crystal	space group	case	experiment	theory	remark	V/N [Å3/atom]
Zr2SnS5Se	#156	under 2 GPa pressure	-	HSE06+D3(BJ)	-	21
Rb3CrO3F3	#146	-	-	HSE	-	18
NbIrCo2	#123	biaxial ε∥ = +1.6%, (110) plane	-	HSE	-	13
K5CuO4	C2/m	-	-	r2SCAN-L	-	19
TiTaPtAl5	#25	-	-	HSE	-	16
face-centered cubic gold	-	biaxial ε∥ = -1.5%, (111) plane	unstrained Au (Fm-3m): volume 16.88 Å³/atom (293 K, diffraction)	SevenNet-0 (machine-learned potential)	-	18
Cd5Mn3Se4Te4	R3m	-	-	GGA-PBEsol	not the ground state	30
Mn3Pb	#221	-	-	r²SCAN	not the ground state	18